{"formula": "KLa2VO6", "sg": "C2/m", "xc": "PBE+U", "magnetic moment per atom [Bohr magnetons per atom]": 0.00}
{"formula": "SnBi2Te4", "sg": "I-4m2", "case": "uniaxial [001] strain of -1%", "xc": "PBE", "average volume per atom [Å3/atom]": 35.6}
{"formula": "GaAlN2", "sg": "P3m1", "case": "(11-20) biaxial strain, ε = +0.75%", "xc": "LDA", "effective mass of electrons [m_0]": 0.24}
{"formula": "L10 TiGa", "sg": "P4/mmm", "case": "(001) biaxial strain, ε = +1.6%", "xc": "PBEsol", "ε_zz (z normal to the (001) plane) [%]": -1.458}
{"formula": "HgPbSe2", "sg": "P3m1", "xc": "WC", "average volume per atom [Å3/atom]": 33.4}
{"formula": "rutile HfO2", "experiment": "HfO2 (P21/c): Debye temperature 484 K (polycrystal, from elastic constants, from sonic-resonance elastic moduli); HfO2 (phase not stated): Poisson's ratio 0.2", "xc": "PET-MAD-S 1.6 (machine-learned potential)", "elastic stiffness constant C44 [GPa]": 109.2, "Voigt-Reuss-Hill Poisson ratio ν_VRH": 0.291, "polycrystalline longitudinal sound velocity [km s⁻¹]": 6.293, "transverse acoustic velocity v_T in polycrystalline form [km s⁻¹]": 3.419, "Debye temperature from elastic constants [K]": 488.9}
{"formula": "Ga2B2N3P", "sg": "P3m1", "case": "cell parameters taken from Al2B2N3P", "xc": "PBE+D3(BJ)", "N(E) within ~0.2 eV of E_F [states/eV per atom]": 0.213}
{"formula": "Se3As2S11", "sg": "P-1", "xc": "PBE+D3", "calculated electronic band gap [eV]": 0.74}
{"formula": "LiFeHf2O6", "sg": "Amm2", "xc": "LAK", "remark": "not the ground state; doubtful", "direction-averaged hole mass m_h (harmonic mean) [m_0]": 1.852}
{"formula": "V12AlSn3", "sg": "Pmmm", "case": "under 20 GPa", "xc": "r2SCAN+rVV10", "N(E) within ~0.4 eV of E_F [states/eV per atom]": 1.076}
{"formula": "Ba2H3NO6", "sg": "P-62m", "case": "uniaxial [0001] strain of +2%", "xc": "PBE+D4", "effective mass of electrons [m_0]": 4.09}
{"formula": "EuTe", "sg": "Fm-3m", "xc": "PBEsol", "magnetic moment per atom [Bohr magnetons per atom]": 3.48}
{"formula": "MgCd2Zn3O6", "sg": "Cm", "case": "+1.5% uniaxial strain along [001]", "xc": "PBEsol", "longest Cd bond length in the first coordination shell [angstrom]": 2.194, "mean ε_trans [%]": -0.609}
{"formula": "β-Si3N4", "sg": "P63/m", "case": "(0001) biaxial strain, ε = +3.6%", "experiment": "unstrained Si3N4 (P63/m): volume 10.40 Å³/atom (295 K, diffraction)", "xc": "SevenNet-l3i5 (machine-learned potential)", "average volume per atom [Å3/atom]": 11.3}
{"formula": "SiO2", "sg": "Cmcm", "experiment": "SiO2 (P3121): volume 12.58 Å³/atom (diffraction)", "xc": "non-SCC DFTB (tight binding)", "average volume per atom [Å3/atom]": 17.9}
{"formula": "HgCl", "sg": "I4/mmm", "experiment": "volume 27.35 Å³/atom (diffraction)", "xc": "PBEsol+D3(BJ)", "remark": "doubtful: it relaxed to a cell whose proportions differ from the given one's by over 8%", "average volume per atom [Å3/atom]": 22.6}
{"formula": "TaCrCN", "sg": "Pmm2", "xc": "SevenNet-0 (machine-learned potential)", "remark": "without LO-TO splitting", "highest-frequency Γ mode without LO–TO splitting [cm-1]": 575}
{"formula": "HfTiO4", "sg": "I-4m2", "xc": "PBE+U", "average volume per atom [Å3/atom]": 13.2}
{"formula": "Hg4SeTe3", "sg": "R3m", "case": "(0001) biaxial strain, ε = -3%", "xc": "MACE-MPA-0 (machine-learned potential)", "average volume per atom [Å3/atom]": 34.2}
{"formula": "Ti2NbN3", "sg": "Cmmm", "xc": "MACE-MPA-0 (machine-learned potential)", "formation energy per atom [eV per atom]": -1.50}
{"formula": "TaMoCN", "sg": "P3m1", "xc": "PBE", "remark": "doubtful", "⟨v_F⟩ [10⁵ m/s]": 3.620}
{"formula": "InGaAlN3", "sg": "Cc", "xc": "PBEsol", "calculated electronic band gap [eV]": 1.29}
{"formula": "Na2Ga2SSe3", "sg": "P3m1", "xc": "PBE+D3(BJ)", "formation energy per atom [eV per atom]": -0.12}
{"formula": "YSc2In2N5", "sg": "Imm2", "xc": "PBE", "effective mass of electrons [m_0]": 0.85}
{"formula": "Ti4Ni4GeSi3", "sg": "Pm", "xc": "MACE-MPA-0 (machine-learned potential)", "K_0 [GPa]": 160}
{"formula": "GeCdZn4O6", "sg": "R3", "xc": "CHGNet 0.3.0 (machine-learned potential)", "average volume per atom [Å3/atom]": 13.3}
{"formula": "MgHgSeTe", "sg": "Pmm2", "xc": "PBE", "remark": "without LO-TO splitting", "highest-frequency Γ mode without LO–TO splitting [cm-1]": 257}
{"formula": "PdNi2Si3", "sg": "P4mm", "xc": "MACE-MPA-0 (machine-learned potential)", "K_0 [GPa]": 155}
{"formula": "Pd3Ru2NiSi3", "sg": "Pm", "xc": "PBEsol", "density [g/cm^3]": 9.255, "avg. NN distance r_NN [angstrom]": 2.347, "cell parameter a [angstrom]": 6.077, "lattice parameter b [angstrom]": 3.708, "c-axis lattice parameter [angstrom]": 6.092, "angle β between the conventional lattice vectors a and c [deg]": 119.8}
{"formula": "hexagonal Ni2In", "xc": "LDA", "remark": "doubtful", "N(E) within ~0.2 eV of E_F [states/eV per atom]": 0.668}
{"formula": "Li2TaSbO6", "sg": "R3", "xc": "PBE", "direction-averaged hole mass m_h (harmonic mean) [m_0]": 2.170, "G_Hill [GPa]": 102.1, "VRH-averaged elastic modulus E [GPa]": 245.7, "elastic stiffness constant C11 [GPa]": 254.4, "elastic stiffness constant C12 [GPa]": 47.30}
{"formula": "AgKBr2", "sg": "P4/mmm", "xc": "PET-MAD-S 1.6 (machine-learned potential)", "remark": "without LO-TO splitting", "highest-frequency Γ mode without LO–TO splitting [cm-1]": 175}